Simulation summary

formula  space group  expt.  method  remark  result
Mg(SO3F)2·2H2O  P-1, no. 2  -  r2SCAN+rVV10  -  density 2.36 g/cm³; energy above competing phases 24 meV/atom; cohesive energy 4.14 eV/atom
Rb3BiSe3  P213, no. 198  -  HSEsol  -  energy of formation -1.03 eV/atom
ZrSnMo2S6  P6322, no. 182  -  r2SCAN+rVV10  -  density 4.73 g/cm³; cohesive energy 5.05 eV/atom
Ba2BeH6  C2  -  r2SCAN meta-GGA  -  volume 16.4 Å³/atom
monoclinic lithium zirconium chloride  -  -  r2SCAN meta-GGA  -  net moment 0.00 μB/atom
Ca2Pt2Ge  Immm, no. 71  -  DFT (PBE)  -  volume 21.5 Å³/atom
Dy6O8(O2)  C2/m  -  HSE06 hybrid DFT  4f levels left out  calculated least direct gap 5.66 eV
Cr3TiS6  Cmc21, no. 36  -  r2SCAN meta-GGA  -  largest atomic moment 2.72 μB; magnetisation 0.00 T; lead of parallel spins over the best other order -12 meV per magnetic atom
Li6Zn4O7  R3, no. 146  -  r2SCAN meta-GGA  -  volume 10.0 Å³/atom
Zr2V3Co  R-3m, no. 166  -  r2SCAN meta-GGA  -  density 6.91 g/cm³; cohesive energy 5.12 eV/atom; states at Fermi level 0.60 per eV per atom
NdTl  Cmcm  NdTl (Pm-3m): volume = 28.49 Å³/atom (diffraction)  DFT (PBE)  -  volume 31.7 Å³/atom
Cs2AgCuCl6  Fm-3m, no. 225  -  r2SCAN+rVV10  -  density 4.33 g/cm³; energy above competing phases 11 meV/atom; cohesive energy 3.11 eV/atom; states at Fermi level 0.27 per eV per atom
NaAlTe2  Pna21, no. 33  -  r2SCAN+rVV10  -  density 4.02 g/cm³; energy above competing phases 18 meV/atom; cohesive energy 3.26 eV/atom
RbAl3TeO8  R-3m, no. 166  -  r2SCAN+rVV10  -  net moment 0.00 μB/atom
LiScNiGe  F-43m, no. 216  -  DFT (PBE)  -  net moment 0.00 μB/atom
CrMoI6  R3  -  r2SCAN+rVV10  -  volume 35.0 Å³/atom
Na2ThN2  P-3m1  -  r2SCAN meta-GGA  -  energy above competing phases 15 meV/atom
GdAu6Si2  P4/mmm, no. 123  -  DFT (PBE)  -  energy of formation -0.36 eV/atom
(NH4)2(Br2)Br2  I4/mmm, no. 139  -  G₀W₀@r2SCAN, before the exciton  -  calculated band gap by G0W0, before the exciton 3.60 eV
SmMo2Si2C  P4/mmm, no. 123  -  DFT (PBEsol)  -  PBEsol gap of the bands other than f, at the valence in the Hubbard-I limit 0.0 eV
KTl2BSe3  P21/m  -  r2SCAN meta-GGA  -  energy of formation -0.63 eV/atom
LaRu2IrBe2  Cmmm, no. 65  -  r2SCAN meta-GGA  -  volume 15.1 Å³/atom
KMgSb  P4/nmm, no. 129  volume = 31.65 Å³/atom (diffraction)  r2SCANh  -  volume 31.9 Å³/atom
Ag2PdCl6  C2/m, no. 12  -  r2SCAN meta-GGA  -  density 4.10 g/cm³; cohesive energy 2.57 eV/atom
BeAl2S4  I-42m, no. 121  -  DFT (PBE)  -  volume 19.5 Å³/atom
RbCoBr3  Pm-3m  -  r2SCAN+U  -  density 4.46 g/cm³; energy above competing phases 60 meV/atom
Be7Se4S3  C2, no. 5  -  HSEsol  -  energy of formation -1.06 eV/atom
Rh3Sn2Ge2  I213, no. 199  -  r2SCAN meta-GGA  -  density 9.42 g/cm³; cohesive energy 4.49 eV/atom; states at Fermi level 0.471 per eV per atom
MnPt2Zn  P4/mmm  -  r2SCAN meta-GGA  -  net moment 0.00 μB/atom
BaC2O5 (barium pyrocarbonate)  C2/c, no. 15  -  r2SCAN meta-GGA  -  volume 15.1 Å³/atom
Zr3O4TeS  I4mm, no. 107  -  HSE06 hybrid DFT  -  calculated band gap 1.50 eV
Pb(AsF6)F  C2/m, no. 12  -  r2SCAN+rVV10  -  density 5.35 g/cm³; energy above competing phases 79 meV/atom; cohesive energy 3.79 eV/atom